Calculated properties

Ba3Sn2O7 (Cmmm) was studied in rigid-ion Morse (force field), where its lowest optical phonon frequency at Γ (imaginary shown as negative) equals 34.11 cm⁻¹. Within PET-MAD-S 1.6 (machine-learned potential), anti-Ruddlesden–Popper Ca<sub>4</sub>Bi<sub>2</sub>O is found to have a mean atomic volume of 26.3 Å³ per atom. orthorhombic F4 Ge1 Ni1 (No. 31) was studied in HSE06, where its net magnetization equals 0.33 Bohr magnetons per atom. Within r²SCAN, tetragonal F1 Lu1 O3 Sr2 (No. 129) (in the Sr<sub>2</sub>ScO<sub>3</sub>F lattice) is found to have a calculated band-gap energy of 3.35 eV. Ti3Ga (Cmcm) was studied in PBEsol, where its mean atomic volume equals 15.7 Å³ per atom. In the lab, Ti3Ga (P63/mmc) shows a volume of 16.54 Å³/atom (diffraction). SiP2O7 (P63/m) (-1% biaxial strain in the (0001) plane) was studied in HSE06@PBE, where its calculated direct gap E<sub>g</sub>,dir equals 8.204 eV. hexagonal ordered Ta<sub>0.5</sub>Nb<sub>0.5</sub>C (No. 187) (pressurized to 20 GPa) was studied in HSE06, where its average DOS within approximately ±0.2 eV of the Fermi level equals 0.265 states/eV per atom and its average Fermi velocity equals 7.207 10⁵ m/s. orthorhombic Au1 Mo4 (No. 69) was studied in optB88-vdW (remark: doubtful: it includes the strain energy of another functional's geometry), where its E<sub>form</sub> equals 0.12 eV per atom. Within GW (G0W0 from PBE), rhombohedral ordered Al<sub>0.5</sub>Ga<sub>1.5</sub>O<sub>3</sub> (No. 146) is found to have a calculated band-gap energy of 5.42 eV. In experiments on Al0.5Ga1.5O3 (alloy, monoclinic beta, C2/m), the band gap is 5.15 eV (film, XPS energy loss onset). Within OFR2, HfTiGe (P-62m) is found to have a calculated band-gap energy of 0.00 eV. Within GFN1-xTB (tight binding), Al7PAs4Sb2 (R3m) is found to have a mean atomic volume of 22.6 Å³ per atom. Co2Pt5Ru3Si5 (R3m) was studied in PET-OMat-S (machine-learned potential) (remark: without LO-TO splitting), where its highest-frequency Γ mode without LO–TO splitting equals 342 cm⁻¹. Sr3MgZr4O12 (P-42m) was studied in HSE06, where its mean atomic volume equals 13.4 Å³ per atom. Ru3Ni5 (Cmmm) was studied in r²SCAN, where its mean atomic volume equals 11.7 Å³ per atom. Within HSE06, monoclinic Cr1 P1 S2 (No. 12) is found to have a net magnetization of 0.00 Bohr magnetons per atom. Within r2SCAN+rVV10, rhombohedral ordered Sn<sub>0.5</sub>Ge<sub>0.5</sub>Se<sub>0.5</sub>Te<sub>0.5</sub> (No. 160) is found to have a lattice parameter a of 4.189 Å, a length of lattice vector c of 43.07 Å, a crystal density of 6.057 g/cc, an average distance from each atom to its closest neighbor of 2.838 Å, a shortest Te–X distance (X in the first shell) of 2.836 Å and a distance from tellurium to the furthest atom in its first coordination sphere of 3.328 Å.